{"formula": "ordered AgGa0.5Al0.5O2", "sg": "P-3m1, No. 164", "case": "aluminum-site scandium (ScAl), site fraction 1/4", "xc": "DFT (PBE)", "lattice constant a [Å]": 3.020, "lattice constant c [Å]": 12.44, "mean distance from the doped site to its 6 nearest neighbours [Å]": 2.097, "change in volume per atom [%]": 2.926}
{"formula": "NaNbO3", "sg": "R3c, No. 161", "case": "niobium-site zirconium (ZrNb), site fraction 1/6", "xc": "DFT (PBE)", "lattice constant a [Å]": 5.570, "lattice constant c [Å]": 13.97, "mean distance from the doped site to its 3 nearest neighbours [Å]": 2.025, "change in volume per atom [%]": 1.801}
{"formula": "SrCaZr2Al8", "sg": "R3m", "case": "Nb substituting for Zr (next to 12 Al, 1 Ca and 3 Zr), 1 in 8", "xc": "DFT (PBEsol)", "lattice constant a [Å]": 5.423, "lattice constant c [Å]": 27.14, "mean distance from the doped site to its 16 nearest neighbours [Å]": 3.153, "change in volume per atom [%]": -0.676}
{"formula": "CoPd", "sg": "P-6m2, No. 187", "xc": "DFT (PBEsol)", "lattice constant a [Å]": 2.653, "lattice constant c [Å]": 4.186, "density [g/cm³]": 10.76, "mean distance to the nearest neighbour [Å]": 2.594, "shortest distance between two atoms [Å]": 2.594}
{"formula": "ordered TiSnS2.5Se1.5", "sg": "Pm, No. 6", "xc": "r²SCAN+D3(BJ)", "lattice constant a [Å]": 6.359, "lattice constant b [Å]": 3.581, "lattice constant c [Å]": 11.85, "density [g/cm³]": 4.494, "mean distance to the nearest neighbour [Å]": 2.502, "β of the conventional cell [°]": 90.71}
{"formula": "ordered GeSe0.5Te0.5", "sg": "Cm, No. 8", "xc": "r2SCAN meta-GGA", "lattice constant a [Å]": 7.655, "lattice constant b [Å]": 4.064, "lattice constant c [Å]": 6.990, "density [g/cm³]": 5.655, "mean distance to the nearest neighbour [Å]": 2.666, "β of the conventional cell [°]": 108.2}
{"formula": "Al2CTe", "case": "(11-20) slab, ≈7-Å-thick layer, indices in the ordered crystal's lattice basis", "xc": "DFT (PBE)", "lattice constant a [Å]": 6.345, "lattice constant b [Å]": 7.062, "mean distance to the nearest neighbour [Å]": 2.101, "height between the outermost atoms [Å]": 6.630}
{"formula": "beta-GaSe", "sg": "P63/mmc", "xc": "PBE+D3(BJ)", "lattice constant a [Å]": 3.770, "lattice constant c [Å]": 15.98, "density [g/cm³]": 5.019, "mean distance to the nearest neighbour [Å]": 2.460, "mean spacing of the layers [Å]": 7.992, "observed": "a = 3.76, c = 15.94 Å (X-ray diffraction), density 5.03 g/cm³ (hexagonal)"}
{"formula": "zinc-blende GaSb", "sg": "F-43m", "case": "Zn substituting for Ga, 1 in 16", "xc": "DFT (PBE)", "lattice constant a [Å]": 6.209, "mean distance from the doped site to its 4 nearest neighbours [Å]": 2.649, "change in volume per atom [%]": -0.444}
{"formula": "ZrO2", "sg": "P42/nmc", "case": "Hf substituting for Zr, 1 in 8", "xc": "r2SCAN meta-GGA", "lattice constant a [Å]": 3.598, "lattice constant c [Å]": 5.220, "mean distance from the doped site to its 4 nearest neighbours [Å]": 2.052, "change in volume per atom [%]": -0.393}
{"formula": "GaAl6", "sg": "R-3m, No. 166", "case": "aluminum-site iron (FeAl) (site 2 of 3), site fraction 1/24", "xc": "DFT (PBEsol)", "lattice constant a [Å]": 2.848, "lattice constant c [Å]": 47.46, "mean distance from the doped site to its 12 nearest neighbours [Å]": 2.767, "change in volume per atom [%]": -2.780}
{"formula": "chalcopyrite MgSiP2", "sg": "I-42d", "xc": "DFT (PBE)", "lattice constant a [Å]": 5.746, "lattice constant c [Å]": 10.25, "density [g/cm³]": 2.243, "mean distance to the nearest neighbour [Å]": 2.338, "mean distance from Si to its 4 nearest neighbours [Å]": 2.265, "observed": "a = 5.721, c = 10.095 Å (diffraction), density 2.29 g/cm³ (chalcopyrite, from lattice constants)"}
{"formula": "GaAl5Sb6", "sg": "P3m1", "xc": "r2SCAN meta-GGA", "lattice constant a [Å]": 4.369, "lattice constant c [Å]": 21.38}
{"formula": "Ga4Al2As5Sb", "sg": "P3m1, No. 156", "case": "arsenic-site tellurium (TeAs) (site 2 of 5), site fraction 1/15", "xc": "DFT (PBE)", "lattice constant a [Å]": 4.144, "lattice constant c [Å]": 20.44, "mean distance from the doped site to its 4 nearest neighbours [Å]": 2.758, "change in volume per atom [%]": 2.079}
{"formula": "InAl6", "case": "(100) film, about 14 Å thick ({221} on the underlying cubic axes)", "xc": "DFT (PBEsol)", "lattice constant a [Å]": 2.924, "lattice constant b [Å]": 8.939, "mean distance to the nearest neighbour [Å]": 2.785, "height between the outermost atoms [Å]": 13.46}
{"formula": "ordered Ge0.4Si0.6", "sg": "C2/m, No. 12", "case": "germanium-site indium (InGe) (next to 1 Ge and 3 Si), site fraction 1/12", "xc": "r2SCAN meta-GGA", "lattice constant a [Å]": 13.06, "lattice constant b [Å]": 3.921, "lattice constant c [Å]": 9.599, "mean distance from the doped site to its 4 nearest neighbours [Å]": 2.549, "change in volume per atom [%]": 1.530}